Calculated properties

| crystal | symmetry | case | functional | remark | calculated energy gap [eV] | observed |
|---|---|---|---|---|---|---|
| Hg2MgS3 | Cmc2_1, no. 36 | - | evGW@r²SCAN | - | 1.95 | - |
| Ga2ScZr6P3 | C2/m, no. 12 | - | hybrid DFT (HSE06) | - | 0.00 | - |
| TiHfSe4 | Pmn2_1, no. 31 | - | hybrid DFT (HSE06) | - | 0.74 | - |
| Cu8Mn | I4/mmm, no. 139 | - | PBEsol+SOC | not the ground state | 0.00 | - |
| Ru4ZrMg | F-43m, no. 216 | lattice parameters set to MgZrCo4 values | hybrid DFT (HSE06) | - | 0.00 | - |
| rubidium tellurate (Rb2TeO4) | I4/mmm, no. 139 | - | hybrid DFT (HSE06) | doubtful: two programs disagree under PBEsol | 2.93 | - |
| Nb6CN2 | P-31m, no. 162 | - | DFT (PBEsol) | - | 0.00 | - |
| AlRuW | P3_112, no. 151 | - | HISS+SOC | - | 0.00 | - |
| Si2GeSn | Pmm2 | - | HISS | doubtful | 0.36 | - |
| InPt2Al | Cmcm, no. 63 | - | HISS | - | 0.00 | - |
| MnCu2SiS4 | Pmn21 | - | hybrid DFT (HSE06) | - | 2.52 | - |
| BaS3 | P-421m | +0.5% biaxial strain in the (001) plane | hybrid DFT (HSE06) | - | 2.52 | BaS3 (P-421m): optical gap = 2.6 eV (give or take 0.1, at room temperature, from a Tauc plot of transmittance, on a polycrystalline film) |